Calculated properties

MACE-MPA-0 (machine-learned potential) gives Ta2Ti2CN3 (space group Pm) a ΔE_f of -1.02 eV/atom. DFT-r2SCAN predicts that rhombohedral Cu₂SnSb (space group R3m) (with the lattice vectors of Au₂SnSb) (remark: doubtful: a control may not isolate what it is meant to, or may not be quite as described) has an ab-plane ρ × λ of 12.37 10⁻¹⁶ Ω m² and a ρλ figure of merit for c-axis transport of 27.23 10⁻¹⁶ Ω m². DFT-r2SCAN gives orthorhombic LaYRhCu (space group Amm2) a ΔE_f of -0.52 eV/atom. PET-OMAD-S (machine-learned potential) predicts that Li3PO4 (space group P-43m) has a volume of 15.3 Å³/atom. Measurements on Li3PO4 (Pnma) find a volume of 9.93 Å³/atom (diffraction).